Calculated properties

LDA run on BaK3 (Fm-3m) (remark: doubtful) finished: mean Fermi velocity = 4.531 10⁵ m/s
PBEsol run on Zr₃N₂O₃ (Cmc2₁), (001) plane strained biaxially by +0.75% finished: energy relative to the unstrained cell = 1.755 meV/atom, mean in-plane stress, positive in tension = 2.713 GPa
PBEsol run on ordered Mg₀.₁₂₅Cd₀.₃₇₅Zn₀.₅O (P3m1), (0001) plane strained biaxially by +1% finished: electron effective mass = 0.09 m_e
r²SCAN run on L12 Pd₃Fe finished: elastic constant C44 = 100.5 GPa, largest spin moment on one atom = 3.508 μB, Poisson's ratio (Hill average) = 0.326, longitudinal speed of sound in a polycrystal = 5.166 km/s, transverse speed of sound in a polycrystal = 2.626 km/s, elastic Debye temperature = 360.1 K [experiment: C44 90 GPa (L12 ordered (Cu3Au type), 80 K), ordered moment 3.1 μB (Cu3Au type, for Fe, atomically ordered, neutron diffraction)]
MACE-MPA-0 (machine-learned potential) run on ordered InP₀.₅As₀.₅ (R3m), (11-20) plane strained biaxially by -2.4% finished: energy relative to the unstrained cell = 10.95 meV/atom, mean in-plane stress, positive in tension = -2.612 GPa
PBE run on In4PAsSb2 (R3m) finished: volume = 32.7 Å³/atom
PET-OMat-S+D3(BJ) (machine-learned potential) run on ordered InSe₀.₅S₀.₅ (P6₃mc), under 2 GPa finished: lowest optical phonon at the zone centre (negative if imaginary) = 24.17 cm⁻¹
PBEsol run on In3BN4 (Pm) (remark: doubtful: the gap is so narrow that the bands may be crossed or inverted) finished: computed smallest direct gap = 0.107 eV
r²SCAN run on InGa₂Sb₃ (I-4m2), (100) plane strained biaxially by +1.2% finished: lowest optical phonon at the zone centre (negative if imaginary) = 44.19 cm⁻¹
MACE-MPA-0 (machine-learned potential) run on yttrium indium oxide (R32) finished: volume = 14.2 Å³/atom [experiment: YInO3 (P63cm): volume 13.86 Å³/atom (diffraction)]
r²SCAN run on YSc₂Al₂N₅ (R3m) finished: hole mass (harmonic mean over directions) = 0.425 m_e
LDA run on ScInO3 (Cm) finished: electron effective mass = 0.34 m_e
SevenNet-l3i5 (machine-learned potential) run on K2TaNbSe6 (P4/mmm) finished: bulk modulus = 60 GPa
r2SCAN+rVV10 run on PbGeO₂ (P4/nmm) finished: computed smallest direct gap = 1.893 eV
PBEsol run on Mo₂CoNiSi₂ (R-3m), (0001) plane strained biaxially by -1% finished: volume = 14.1 Å³/atom
r2SCAN+rVV10 run on HfGeTi₂O₈ (Pmm2), (001) plane strained biaxially by -3% finished: hole mass (harmonic mean over directions) = 2.386 m_e, energy relative to the unstrained cell = 25.41 meV/atom, mean in-plane stress, positive in tension = -12.12 GPa